With EV93, we obtain for Ni incorporated on the Rh sublattice in RhAsS in #29 (substitution level 1/8) (remark: doubtful: the moment doesn't fit the electron count, so bands are partly filled on this k-mesh) a net magnetic moment of the simulation cell (spin only) of 0.746 Bohr magnetons and a maximum local spin moment of 0.339 Bohr magnetons.
Calculations on Rh8Mo in #139 with r2SCAN yield a V/N of 13.9 Å³ per atom.
With PBEsol, we obtain for Pd incorporated on the Pt sublattice in AlCuPtIr in #216 (substitution level 1/8) an energy of substitution of 0.10 eV.
With PBEsol, we obtain for a (010)-oriented HgCd4SeTe4 surface in #8 (slab thickness = 6.8 Å) an E_vac − E_CBM of 3.90 eV.
With r2SCAN, we obtain for AgNa2I3 in #12 an arithmetic mean of the Voigt and Reuss shear moduli of 10.03 GPa, an E_VRH of 26.18 GPa, a polycrystalline Poisson's ratio ν (Hill average) of 0.304, a longitudinal acoustic velocity (polycrystalline average) of 2.778 km s⁻¹, a speed of sound (shear waves, polycrystal) of 1.473 km s⁻¹ and a Debye characteristic temperature from elastic data of 154.4 K.
Calculations on the (110) surface of CaMgF4 in C2/c (9.6 Å film) with HSE06 yield an E_vac − E_CBM of 0.88 eV.
Calculations on Rh3Cr2 in #139 with HSE06 (remark: doubtful: it includes the strain energy of another functional's geometry) yield a formation enthalpy of 0.38 eV/atom.
Calculations on Ti incorporated on the In sublattice in AlInCu2S2Se2 in #1 (substitution level 1/4) with PBEsol+SOC yield a net magnetic moment of the simulation cell (spin only) of 0.989 Bohr magnetons, a maximum local spin moment of 0.831 Bohr magnetons and a maximum absolute local orbital moment of 0.029 Bohr magnetons.
Calculations on a neutral In vacancy in InZnFe6N2 in #225 (simulation box of 40 atoms) with PBEsol yield a density of states within about 0.4 eV of the Fermi energy of 1.002 states/eV per atom, a spin polarization near the Fermi level of -22.27 %, a net magnetic moment of the simulation cell (spin only) of 35.61 Bohr magnetons and a maximum local spin moment of 1.633 Bohr magnetons.
Calculations on BaCaN4 in C2 with LDA yield a density of states within about 0.4 eV of the Fermi energy of 0.473 states/eV per atom.
With HSE06, we obtain for a (10-10)-oriented HgPdLa surface in #189 (slab thickness = 13.4 Å) a density of states within about 0.2 eV of the Fermi energy of 0.633 states/eV per atom.
Calculations on the (11-20) surface of Ru3Pt2Ni in P3m1 (6.8 Å film) with r2SCAN yield an E_surf of 2.68 J/m2.
Calculations on InPd6Y2 in #164 with MACE-MPA-0 (machine-learned potential) yield a compression modulus of 105 GPa.
With HSE06, we obtain for the (11-20) surface of Hf2TiSiC4 in P3m1 (5.1 Å film) a calculated E_g of 0.81 eV.
With PBEsol, we obtain for Pb incorporated on the Bi sublattice (site 2 of 2) in InBi2ScO6 in #146 (substitution level 1/8) an energy of substitution of 1.20 eV.
Calculations on CoTi2 in #139 with MACE-MPA-0 (machine-learned potential) yield a V/N of 14.4 Å³ per atom. As measured, CoTi2 (Fd-3m) has a volume of 12.70 Å³/atom (diffraction).
With HSE06, we obtain for Mg incorporated on the Hf sublattice (15-fold site) in AlHf3N in #63 (substitution level 1/18) an energy of substitution of 1.76 eV.
With PET-OMat-S (machine-learned potential), we obtain for Sn8Co4Rh4SrBa3 in #107 a frequency of the highest optical mode at Γ in the computed cell of 198.2 cm-1 and a formation energy referenced to the P4/nmm phases of BaRhCoSn2 and SrRhCoSn2 of 1.719 meV per atom.
Calculations on a (10-10)-oriented CuMgP surface in #186 (slab thickness = 13.7 Å) with MS0 (remark: doubtful: it includes the strain energy of another functional's geometry) yield an E_surf of 1.22 J/m2.
With PBEsol, we obtain for a (11-20)-oriented Ca5Sr3 surface in #166 (slab thickness = 6.0 Å) a work function φ of 2.74 eV.
With HSEsol, we obtain for a (10-10)-oriented film of Mn2Ge (thickness ≈ 14 Å) (remark: doubtful) a work function φ of 4.22 eV.
With r2SCAN, we obtain for SnGePt2O8 in Immm an average distance from Ge to its 6 nearest neighbors of 1.922 Å.
Calculations on a (010)-oriented Ba4AsSe2 surface in #63 (slab thickness = 15.1 Å) with HSE06 (remark: doubtful: it includes the strain energy of another functional's geometry) yield an E_surf of 0.42 J/m2.
With LDA, we obtain for IrRuNi6Ge2Si6 in R3 a density of states within about 0.4 eV of the Fermi energy of 0.343 states/eV per atom.